First-principles data

| Crystal | Symmetry | Case | Method | Remark | Magnetic moment [μ_B/atom] | experiment |
|---|---|---|---|---|---|---|
| Co4 Ga3 V1 | P4/mmm | - | GGA-PBEsol | doubtful | 0.3 | - |
| Fe2 La2 O3 S2 | I4/mmm | FM | MVS | - | 0.9 | - |
| FeSbO4 | I41md | -1.2% biaxial strain in the (001) plane | HSE06 | - | 0.0 | - |
| Nb2 Se8 Ti1 W1 | Pmm2 | - | r2SCAN+D3(BJ) | doubtful | 0.1 | - |
| Co6 Mg1 Sc1 Ti4 | I4/mmm | pressure: 15 GPa | r²SCAN | - | 0.3 | - |
| Hg1 S2 V1 | Pmc2₁ | FM | optB86b-vdW | - | 0.1 | - |
| Pd4 Sn1 U1 | F-43m | - | GGA-PBEsol | doubtful | 0.3 | - |
| Cl1 Cu1 La1 O7 Sb2 | P4/mmm | pressure: 3 GPa | MS0 | doubtful: the run may have ended in a false, metastable or unconverged electronic or spin state | 0.0 | - |
| Cr2 Fe1 O8 Sr1 | P-3m1 | ε_[11-20] = -2%, uniaxial | LDA | - | 0.3 | - |
| Rh4NiCu | P3m1 | - | r²SCAN | - | 0.6 | - |
| Fe3 Mn2 Ni1 Pt2 | Pmm2 | pressure: 9 GPa | HSE06 | not the ground state; doubtful: it relaxed to a cell whose proportions differ from the given one's by over 8% | 2.5 | - |
| TiCu2 | Cmcm | - | rVV10 | - | 0.3 | - |
| Cu3Au-type MnPt₃ | - | - | HSE06 | - | 1.3 | net moment = 1.01 μB/atom (give or take 0.08, on a bulk sample) |
| Ni2 Pd1 | C2/m | with the lattice vectors of CoNi₂ | GGA-PBEsol | - | 0.5 | - |
| Cr1 Cu1 O3 S1 Sr2 | Pmmn | up-up-down-down spin configuration | M08-HX | - | 0.0 | - |
| CrHgO2 | R-3m | spins parallel | HSE06 | - | 0.6 | - |
| Br4 Cu1 Sr1 | I4/mcm | - | r²SCAN | - | 0.2 | - |
| As2 Cs1 O7 V1 | C2 | under biaxial strain of +4.5% in the (010) plane, other dimensions fixed | HSE06 | - | 0.2 | - |
| Bi2 Fe1 O6 Ru1 | P4/mmm | pressure: 20 GPa | r2SCAN+rVV10 | doubtful: the run may have ended in a false, metastable or unconverged electronic or spin state | 0.1 | - |
| Cu1 Mn1 O2 | P-1 | ε_[100] = +0.5%, uniaxial | r²SCAN | - | 0.0 | - |
| Mn1 S2 Se4 Ta2 | P3m1 | FM | r2SCAN+rVV10 | - | 0.5 | - |
| Li4 Np1 O5 | I4/m | - | PBEsol+SOC | - | 0.1 | - |
| NdNi4Cu | Cmmm | on the lattice of NdNi4Si | GGA-PBEsol | - | 0.4 | - |
| Co1 Ga2 O6 | Pnnm | AFM, alternating (001) planes | r²SCAN | - | 0.0 | - |